DFT results

compound	space group	system	theory	remark	mean atomic volume [Å³ per atom]	experiment
ramsdellite TiO2	Pnma	-1% biaxial strain in the (100) plane	GFN1-xTB (tight binding)	-	9.7	unstrained TiO2 (Pnma): volume = 11.43 Å³/atom (diffraction)
TaW3Mo4Ru4Pt4	Immm	-1.5% biaxial strain in the (001) plane	HSE06	-	14.5	-
W3MoS8	P-6m2	-	rev-vdW-DF2	-	18.0	-
Al6N5As	R3	-0.5% biaxial strain in the (0001) plane	PBEsol	-	11.9	-
CeMgPO	#166	-	PBEsol	-	18.4	-
beta-mercury sulfide	-	+1.5% biaxial strain in the (001) plane	LDA	-	24.6	unstrained HgS (F-43m): volume = 25.05 Å³/atom (diffraction)
MoPF6	R-3	-	PBEsol	-	13.5	-
La3YSc2O9	P3m1	-	r2SCAN	-	14.2	-
Rb2GeSe2O8	R-3m	-	r2SCAN	-	15.5	-
tin diselenide (SnSe2)	#166	-	HSE06+D3	-	27.2	SnSe2 (P-3m1): volume = 25.74 Å³/atom (diffraction)
ordered W0.6Mo0.4	#69	-1.5% uniaxial strain along [001]	PBEsol	-	15.5	-
ordered MoOI0.5Cl3.5	#1	+0.75% biaxial strain in the (100) plane	rev-vdW-DF2	-	24.3	-
HfSi2O6	#5	-	PBEsol	-	15.5	-
Sr2AgHgBi2	#156	+0.75% biaxial strain in the (0001) plane	r2SCAN	-	32.0	-
Ti3Co3NiPtAl2	#8	-	PBEsol	-	12.9	-
LiGe2	R-3m	-	r2SCAN	-	20.0	-
CaLaNi4Ge4	#123	-	PBEsol	-	16.5	-
NiCo6Ag	#123	at 6 GPa	HSE06	doubtful: the cell isn't fully relaxed	12.1	-
ZrHf2PtS8	#156	-	rev-vdW-DF2	-	21.3	-
TaNb2N3	Immm	-	PBEsol	-	10.5	-
ordered Zr1.5Ti0.5CGe	#156	-	r2SCAN	-	15.8	-
Ag5Al4	#71	-2.4% biaxial strain in the (010) plane	r2SCAN	-	16.3	-
GaB2P2Sb	#156	-	PBEsol	-	16.4	-
HfTi3O8	Cm	+2% biaxial strain in the (100) plane	r2SCAN	-	12.2	-